Computed values

Crystal  Symmetry  System  Method  Remark  Result  experimental value
CrSc2H6  Fm-3m, No. 225  Mo at the Cr position (Mo_{Cr}), 1 in 4  HSE06  -  theoretical maximum gap around the Fermi energy 1.437 eV; theoretical gap between the highest occupied and lowest unoccupied levels 1.437 eV  -
FeLa2LiO6  R-3, No. 148  Ru at the Fe position (Ru_{Fe}), 1 in 4  HSE06  not the ground state  theoretical maximum gap around the Fermi energy 2.361 eV; theoretical gap between the highest occupied and lowest unoccupied levels 2.361 eV; M_tot per cell 12 μ_B; largest on-site spin moment 2.724 μ_B  -
alpha-B  R-3m, No. 166  Ni on a lattice site (Ni_{B}) (7-fold site), 1 in 48  HSE06  -  theoretical maximum gap around the Fermi energy 0.814 eV; theoretical gap between the highest occupied and lowest unoccupied levels 0.000 eV  undoped B (phase not stated): band gap 1.5 eV (0 K)
alpha-MoNiO4  -  Ti at the Mo position (Ti_{Mo}) (site 1 of 2), 1 in 4  r2SCAN+rVV10  doubtful  theoretical maximum gap around the Fermi energy 0.667 eV  undoped MoNiO4 (C2/m): band gap 2.2 eV
SrGeN2  P21/c, No. 14  -  r2SCAN  -  theoretical maximum gap around the Fermi energy 3.205 eV; theoretical gap between the highest occupied and lowest unoccupied levels 3.205 eV  -
TaCa2Na3O6  Fddd, No. 70  neutral Ca vacancy (V_{Ca}), 24-atom cell  HSE12s  -  theoretical maximum gap around the Fermi energy 3.247 eV; theoretical gap between the highest occupied and lowest unoccupied levels 1.966 eV; M_tot per cell 2 μ_B; largest on-site spin moment 0.720 μ_B  -
Ge5Si7  Pm, No. 6  B at the Si position (B_{Si}) (site 3 of 7), 1 in 14  HSE06  -  theoretical maximum gap around the Fermi energy 0.782 eV; theoretical gap between the highest occupied and lowest unoccupied levels 0.000 eV  -
ordered GaAs0.875Sb0.125  P3m1, No. 156  -  HSE06  -  theoretical maximum gap around the Fermi energy 0.408 eV; theoretical gap between the highest occupied and lowest unoccupied levels 0.408 eV  -
Mg3CdZn2S6  R3m  O substituting for S (site 5 of 6), 1 in 18  HSE06  -  theoretical maximum gap around the Fermi energy 3.024 eV; theoretical gap between the highest occupied and lowest unoccupied levels 3.024 eV  -
La2HfO5  C2/c  Cl substituting for O (site 1 of 3), 10% Cl  HSE06  -  theoretical maximum gap around the Fermi energy 2.947 eV; theoretical gap between the highest occupied and lowest unoccupied levels 1.181 eV; M_tot per cell 1 μ_B; largest on-site spin moment 0.079 μ_B  -
Sn2Sr3O7  Cmcm, No. 63  Ca at the Sr position (Ca_{Sr}) (8-fold site), 1 in 6  DD-PBE0  -  theoretical maximum gap around the Fermi energy 4.966 eV; theoretical gap between the highest occupied and lowest unoccupied levels 4.966 eV  -
Ga2GeO5  Pnnm, No. 58  C at the Ga position (C_{Ga}) (5-fold site), 1 in 8  HSE06  doubtful  theoretical maximum gap around the Fermi energy 3.077 eV; M_tot per cell 0.000 μ_B; largest on-site spin moment 0.000 μ_B  -
TeO2  C2/c  Se substituting for Te, 1 in 8  M08-SO  -  theoretical maximum gap around the Fermi energy 6.621 eV; theoretical gap between the highest occupied and lowest unoccupied levels 6.621 eV  undoped TeO2 (amorphous): optical gap 3.44 eV
InRhF6  R-3  -  DD-RSH-CAM  -  theoretical maximum gap around the Fermi energy 7.139 eV; theoretical gap between the highest occupied and lowest unoccupied levels 7.139 eV  -
Ruddlesden-Popper TiSr2O4  -  Lu at the Sr position (Lu_{Sr}), 1 in 10  r2SCAN+D3(BJ)  -  theoretical maximum gap around the Fermi energy 2.780 eV; theoretical gap between the highest occupied and lowest unoccupied levels 0.000 eV  TiSr2O4 (I4/mmm): optical gap 3.46 eV (from a Tauc plot for an indirect gap, at an unstated temperature, by diffuse reflectance, on a powder)
orthorhombic InS  -  Sc at the In position (Sc_{In}), 1 in 16  PBEsol  doubtful  theoretical maximum gap around the Fermi energy 0.373 eV; theoretical gap between the highest occupied and lowest unoccupied levels 0.373 eV  undoped InS (β, orthorhombic, Pnnm): band gap 2.07 eV (indirect)
SnPdSe3  C2/m, No. 12  -  HSE06  -  theoretical maximum gap around the Fermi energy 1.436 eV; theoretical gap between the highest occupied and lowest unoccupied levels 1.436 eV  -
Ga2AlPSb2  P1  -  M06-SX  -  theoretical maximum gap around the Fermi energy 0.968 eV; theoretical gap between the highest occupied and lowest unoccupied levels 0.968 eV  -
ordered AgInS1.5Te0.5  C2, No. 5  As at the Te position (As_{Te}), 20% As  r2SCAN  doubtful  theoretical maximum gap around the Fermi energy 0.442 eV  -
Ga4Al4ON7  Cm  close pair  HSE06  -  theoretical maximum gap around the Fermi energy 2.852 eV; theoretical gap between the highest occupied and lowest unoccupied levels 0.000 eV  -
ordered Mg0.4Zn0.6S0.4Te0.6  Cm, No. 8  neutral Te vacancy (V_{Te}) (site 2 of 3), 30-atom cell  r2SCAN  -  theoretical maximum gap around the Fermi energy 0.882 eV; theoretical gap between the highest occupied and lowest unoccupied levels 0.882 eV  -
ordered Cd0.5Zn0.5Se0.5Te0.5  R3m, No. 160  P at the Se position (P_{Se}), 25% P  HSE06  -  theoretical maximum gap around the Fermi energy 0.974 eV; theoretical gap between the highest occupied and lowest unoccupied levels 0.000 eV  -
alpha-MoO3  Pnma  Li substituting for Mo, 12.5% Li  SCAN+rVV10  -  theoretical maximum gap around the Fermi energy 1.221 eV; theoretical gap between the highest occupied and lowest unoccupied levels 0.159 eV  undoped MoO3 (orthorhombic alpha-MoO3, Pnma): band gap 3.2 eV
ordered Sc0.75In0.25N  Cmmm, No. 65  -  r2SCAN+D3(BJ)-ATM  -  theoretical maximum gap around the Fermi energy 1.094 eV; theoretical gap between the highest occupied and lowest unoccupied levels 1.094 eV  -